Calculated properties

With r²SCAN, we obtain for Ir3RuS8 in R-3 a density of 8.381 g/cm³, a mean distance to the nearest neighbour of 2.344 Å, a lattice constant a of 8.047 Å, a lattice constant c of 9.902 Å and a mean distance from the S site to its 3 nearest neighbours of 2.357 Å. Calculations on Ru9Mo in P-6m2 with GGA-PBEsol yield a density of 12.37 g/cm³, a mean distance to the nearest neighbour of 2.635 Å, a lattice constant a of 2.701 Å, a lattice constant c of 21.37 Å and a mean distance from the Mo site to its 12 nearest neighbours of 2.705 Å. With GGA-PBEsol, we obtain for GdGa2Sb in P4/mmm a density of 8.137 g/cm³, a mean distance to the nearest neighbour of 3.099 Å, a lattice constant a of 4.449 Å, a lattice constant c of 4.315 Å and a mean distance from the Gd site to its 12 nearest neighbours of 3.114 Å. With r²SCAN, we obtain for Ca4SrTe5 in R-3m a density of 4.377 g/cm³, a mean distance to the nearest neighbour of 3.216 Å, a lattice constant a of 4.563 Å, a lattice constant c of 55.91 Å and a mean distance from the Ca site to its 6 nearest neighbours of 3.206 Å. Calculations on Pt2PbGe2 in P63/mmc with r²SCAN yield a density of 12.45 g/cm³, a mean distance to the nearest neighbour of 2.599 Å, a lattice constant a of 4.232 Å, a lattice constant c of 12.78 Å and a mean distance from the Ge site to its 4 nearest neighbours of 2.562 Å. With GGA-PBEsol, we obtain for TiV2CrN4 in Cmmm (remark: doubtful) a density of 6.185 g/cm³ and a mean distance to the nearest neighbour of 2.041 Å. Calculations on CrPt4 in I4/m with GGA-PBEsol (remark: not the ground state) yield a density of 19.25 g/cm³, a mean distance to the nearest neighbour of 2.696 Å, a lattice constant a of 6.115 Å, a lattice constant c of 3.839 Å and a mean distance from the Pt site to its 12 nearest neighbours of 2.731 Å. Calculations on Hf6SnSi in Pm-3 with r²SCAN yield a density of 12.32 g/cm³, a mean distance to the nearest neighbour of 2.793 Å, a lattice constant a of 5.474 Å and a mean distance from the Sn site to its 12 nearest neighbours of 3.068 Å. Calculations on In3Ga4N4As3 in R3m with r²SCAN yield a density of 6.002 g/cm³, a mean distance to the nearest neighbour of 2.159 Å, a lattice constant a of 3.670 Å, a lattice constant c of 64.35 Å and a mean distance from the N site to its 4 nearest neighbours of 2.163 Å. With HSE, we obtain for LiBa2CuAs2 in P-6m2 a density of 5.251 g/cm³, a mean distance to the nearest neighbour of 2.866 Å, a lattice constant a of 4.480 Å, a lattice constant c of 9.007 Å and a mean distance from the As site to its 3 nearest neighbours of 2.586 Å. With r²SCAN, we obtain for Ca8Pt in Fm-3m a density of 2.407 g/cm³, a mean distance to the nearest neighbour of 3.063 Å, a lattice constant a of 11.25 Å and a mean distance from the Pt site to its 6 nearest neighbours of 2.802 Å. With r²SCAN, we obtain for SiO2 in P21/c a density of 2.862 g/cm³, a mean distance to the nearest neighbour of 1.649 Å, a lattice constant a of 3.529 Å, a lattice constant b of 7.555 Å, a lattice constant c of 5.231 Å and a β of the conventional cell of 90.01 °. When SiO2 (phase not stated) is measured, the density is 2.65 g/cm³ (crystalline). Calculations on ScICl in P-1 with rev-vdW-DF2 yield a density of 4.210 g/cm³, a mean distance to the nearest neighbour of 2.697 Å, a lattice constant a of 7.309 Å, a lattice constant b of 7.439 Å and a lattice constant c of 7.439 Å. Calculations on AuPF6 in F-43m with GGA-PBEsol yield a density of 4.930 g/cm³, a mean distance to the nearest neighbour of 1.773 Å, a lattice constant a of 7.723 Å and a shortest distance from Au to another atom of 2.747 Å. With r²SCAN, we obtain for In5P2Bi2Sb in C2 a density of 6.078 g/cm³, a mean distance to the nearest neighbour of 2.667 Å, a lattice constant a of 14.16 Å, a lattice constant b of 6.373 Å, a lattice constant c of 10.02 Å and a β of the conventional cell of 134.7 °. Calculations on Sn2BiSbTe5 in P1 (67% unlike-species pairs, P1 ordering) with r²SCAN yield a density of 6.396 g/cm³, a mean distance to the nearest neighbour of 2.980 Å, a lattice constant a of 7.702 Å, a lattice constant b of 7.723 Å and a lattice constant c of 11.79 Å. With r²SCAN, we obtain for K2LiYb3S6 in C2/m a density of 4.608 g/cm³, a mean distance to the nearest neighbour of 2.791 Å, a lattice constant c of 7.351 Å, a β of the conventional cell of 108.2 ° and a mean distance from the Li site to its 6 nearest neighbours of 3.011 Å. Calculations on GeSnS2Te2 in P-3m1 with r2SCAN+rVV10 yield a density of 5.682 g/cm³, a mean distance to the nearest neighbour of 2.724 Å, a lattice constant a of 3.672 Å, a lattice constant c of 12.78 Å and a mean distance from the Ge site to its 6 nearest neighbours of 2.506 Å. Calculations on Ni2AuAl in F-43m with r²SCAN yield a density of 10.96 g/cm³, a mean distance to the nearest neighbour of 2.561 Å, a lattice constant a of 5.913 Å and a mean distance from the Al site to its 8 nearest neighbours of 2.561 Å. Calculations on Tl4Bi3Sb in I4/mmm with GGA-PBEsol yield a density of 10.97 g/cm³, a mean distance to the nearest neighbour of 3.341 Å, a lattice constant a of 6.682 Å, a lattice constant c of 10.62 Å and a mean distance from the Tl site to its 12 nearest neighbours of 3.482 Å. With r²SCAN, we obtain for MgHfNi4 in F-43m a density of 9.339 g/cm³, a mean distance to the nearest neighbour of 2.525 Å, a lattice constant a of 6.777 Å and a mean distance from the Hf site to its 16 nearest neighbours of 2.842 Å. Calculations on L10 PtCo in P4/mmm with GGA-PBEsol (remark: not the ground state) yield a density of 16.48 g/cm³, a mean distance to the nearest neighbour of 2.611 Å, a lattice constant a of 2.656 Å, a lattice constant c of 3.626 Å and a mean distance from the Co site to its 12 nearest neighbours of 2.626 Å. In experiments on it, a = 2.691, c = 3.684 Å (diffraction). In experiments on PtCo (phase not stated), the density is 15.74 g/cm³ (annealed, partially ordered). With r2SCAN+rVV10, we obtain for ScPbSe3 in Cmc21 a density of 6.045 g/cm³, a mean distance to the nearest neighbour of 2.716 Å, a lattice constant a of 3.979 Å, a lattice constant b of 19.37 Å, a lattice constant c of 6.970 Å and a mean distance from the Pb site to its 3 nearest neighbours of 2.767 Å. With HSE, we obtain for Mg2BO3F in R-3c a density of 1.894 g/cm³, a mean distance to the nearest neighbour of 1.586 Å, a lattice constant a of 4.964 Å, a lattice constant c of 31.16 Å and a mean distance from the Mg site to its 4 nearest neighbours of 1.932 Å. Calculations on HfNbSnS6 in Cm with rev-vdW-DF2 yield a density of 4.980 g/cm³, a mean distance to the nearest neighbour of 2.506 Å, a lattice constant a of 13.18 Å, a lattice constant b of 3.542 Å, a lattice constant c of 8.566 Å and a β of the conventional cell of 103.7 °. With GGA-PBEsol, we obtain for Hf4Mn in Ibam a density of 12.98 g/cm³, a mean distance to the nearest neighbour of 2.651 Å, a lattice constant a of 5.796 Å, a lattice constant c of 5.340 Å and a mean distance from the Mn site to its 10 nearest neighbours of 2.669 Å. With r²SCAN, we obtain for GePb2 in P-3m1 a density of 9.343 g/cm³, a mean distance to the nearest neighbour of 3.080 Å, a lattice constant a of 3.429 Å, a lattice constant c of 34.00 Å and a mean distance from the Pb site to its 4 nearest neighbours of 3.397 Å. Calculations on A15 V3Co (-1% uniaxial strain parallel to [001]) with r²SCAN yield a density of 7.193 g/cm³, a mean distance to the nearest neighbour of 2.367 Å, a shortest distance from V to its first shell of neighbours of 2.285 Å, a longest distance from V to its first shell of neighbours of 2.827 Å and a mean transverse strain of 0.222 %. Calculations on LaCoIn6 in P4/mmm with r²SCAN yield a density of 7.606 g/cm³, a mean distance to the nearest neighbour of 2.801 Å, a lattice constant a of 4.521 Å, a lattice constant c of 9.473 Å and a mean distance from the In site to its 5 nearest neighbours of 2.869 Å. Calculations on AgHgInTe3 in Cm with r²SCAN yield a density of 6.449 g/cm³, a mean distance to the nearest neighbour of 2.787 Å, a lattice constant a of 15.26 Å, a lattice constant b of 4.604 Å, a lattice constant c of 6.538 Å and a β of the conventional cell of 115.4 °. With r2SCAN+D3(BJ), we obtain for Hf2S3Se in Cm a density of 5.006 g/cm³, a mean distance to the nearest neighbour of 2.430 Å, a lattice constant a of 10.19 Å, a lattice constant b of 6.677 Å, a lattice constant c of 6.853 Å and a β of the conventional cell of 130.8 °. With r²SCAN, we obtain for BaCa2Cu2Al2 in R-3m a density of 3.413 g/cm³, a mean distance to the nearest neighbour of 2.848 Å, a lattice constant a of 4.417 Å, a lattice constant c of 34.43 Å and a mean distance from the Al site to its 3 nearest neighbours of 2.550 Å.